DFT results

Within LDA (VWN), VRh2Sn (space group I4/mmm) is found to have a density of states within about 0.2 eV of the Fermi level of 0.873 states/eV per atom, a mean Fermi velocity of 2.122 10⁵ m/s, a spin polarisation near the Fermi level of 66.65 % and a largest spin moment on one atom of 0.944 μB.

A neutral Se-on-Mo antisite defect (site 1 of 4) in Mo4SSe7 (space group P3m1) (36-atom cell, from the pure elements) was studied in r2SCAN+D3(BJ), where its formation energy equals 5.4 eV.

A neutral Pt vacancy in Ti2PtNiSi2 (space group Pmn21) (24-atom cell) was studied in DFT-PBEsol, where its density of states within about 0.4 eV of the Fermi level equals 0.587 states/eV per atom.

NaLiCa2H2Si2O8 (space group P1) was studied in DFT-PBEsol, where its formation energy equals -2.5 eV/atom.

Within MACE-MPA-0 (machine-learned potential), MgZnO2(100) (space group Ama2) (8.2 Å film) is found to have a surface energy of 1.3 J/m2.

YSc2In2N5(100) (space group C2/m) (4.7 Å film) was studied in DFT-PBE, where its work function equals 5.0 eV.

Within r2SCAN+D3(BJ), InGaAs2(010) (space group Cm) (4.1 Å film) is found to have an ionization potential of 5.4 eV.

Within DFT-r2SCAN, substitutional Cu on the Au site in A15 Ti3Au (1 in 8) is found to have a lattice constant a of 5.076 Å, a mean distance from the doped site to its 12 nearest neighbours of 2.815 Å and a change in volume per atom of -0.715 %.

Within SevenNet-l3i5 (machine-learned potential), substitutional Nb on the Ti site in rock-salt TiN (space group Fm-3m) (1 in 16) is found to have a substitution energy of 1.7 eV.

Within DFT-PBEsol, a neutral interstitial O atom in K3ClI2 (space group C2/m) (under +2.4% of biaxial strain in the (11-20) plane (on the ordered crystal's own axes), 24-atom cell, from the pure elements) is found to have a formation energy of 0.4 eV.

Within PBE+D3(BJ), SnCl4 (space group P2/c) (remark: doubtful) is found to have a mean distance to the nearest neighbour of 2.414 Å.

FeNi4 (space group Immm) was studied in MEAM (force field), where its bulk modulus equals 181 GPa.

Ti2SiGe(110) (space group P2/m) (6.8 Å film) was studied in DFT-r2SCAN, where its density of states within about 0.2 eV of the Fermi level equals 0.677 states/eV per atom.

Within HSE06@PBE, a (100) film of SrCdGeTe4 (about 13 Å thick (on the ordered crystal's own axes), with S for the outermost Te) is found to have a calculated smallest direct gap of 1.338 eV.

Within DFT (LDA), TiNbB2(010) (space group Amm2) (4.9 Å film) (remark: doubtful: it includes the strain energy of another functional's geometry) is found to have a surface energy of 4.1 J/m2.

The (001) surface of In (space group I4/mmm) (4.6 Å film) was studied in DFT-PBE, where its mean distance to the nearest neighbour equals 3.293 Å and its distance between the film's outermost nuclei equals 2.197 Å.

Within DFT-PBEsol, VCoSi (space group I-4m2) (under -1% of biaxial strain in the (001) plane (on the ordered crystal's own axes)) is found to have a lattice constant a of 3.753 Å and a lattice constant c of 5.406 Å.

The (100) surface of Ge2Si5C (space group I-4) (13.2 Å film) was studied in PET-OMat-S (machine-learned potential), where its surface energy equals 1.4 J/m2.

Within DFT-PBE, ZnAs (space group Pbca) is found to have a lattice constant a of 5.736 Å, a lattice constant b of 7.325 Å, a lattice constant c of 7.637 Å, a density of 5.808 g/cm³, a mean distance to the nearest neighbour of 2.478 Å and a shortest distance between two atoms of 2.462 Å. Experiment gives it a = 5.661, b = 7.277, c = 7.56 Å (100 K, diffraction, on the paper's own axes).

A neutral vacant N site (site 1 of 2) in beta-Ge3N4 (space group P63/m) (28-atom cell, Ge-rich) was studied in PBE+D3 (remark: doubtful: it includes the strain energy of another functional's geometry), where its formation energy equals 2.5 eV.

NaCu3TiSe4 (space group P-43m) was studied in DFT-PBE, where its lattice constant a equals 5.917 Å.

CaMnSi (space group P4/nmm) was studied in r2SCAN+rVV10 (remark: doubtful: it includes the strain energy of another functional's geometry), where its formation energy equals -0.4 eV/atom.

Within SCAN, Sb2STe2 (space group C2/m) (remark: doubtful: the average over energy may be far from the value at the Fermi level itself, and can even change the other way) is found to have a density of states within about 0.4 eV of the Fermi level of 0.040 states/eV per atom.

Within DFT-HSE06, HgCd2S2Se(11-20) (space group P3m1) (8.4 Å film) is found to have a calculated band gap of 2.1 eV.

Within DFT-PBEsol, substitutional Fe on the In site (site 2 of 5) in In5N2As3 (space group Cm) (1 in 15) is found to have a density of states within about 0.4 eV of the Fermi level of 0.244 states/eV per atom, a spin polarisation near the Fermi level of -30.35 %, a net spin moment of the cell of 4.159 μB and a largest spin moment on one atom of 3.143 μB.

Within DFT-PBE, CrVP2(010) (space group Imm2) (9.4 Å film) (remark: doubtful) is found to have a work function of 4.8 eV.

Substitutional O on the Cl site (site 2 of 4) in SbI3Cl8 (space group P-1) (1 in 24) was studied in PBE+D3(BJ), where its substitution energy equals 1.0 eV.

Within HSE06@PBE, SnGeO4(100) (space group I-4m2) (7.8 Å film) is found to have a calculated smallest direct gap of 3.662 eV.

CdHgZnTe3(100) (space group Imm2) (9.0 Å film) was studied in DFT-PBE (remark: doubtful: it includes the strain energy of another functional's geometry), where its surface energy equals 0.2 J/m2.

MnP-type WP was studied in DFT-PBEsol (remark: doubtful: it includes the strain energy of another functional's geometry), where its formation energy equals -0.5 eV/atom.

A neutral Ti-on-Hf antisite defect in HfTi4N5 (space group R-3m) (40-atom cell, from the pure elements) was studied in DFT-PBEsol, where its formation energy equals -0.3 eV.

Within rev-vdW-DF2, NiAl3(010) (space group C2/m) (4.2 Å film) is found to have a density of states within about 0.2 eV of the Fermi level of 0.474 states/eV per atom.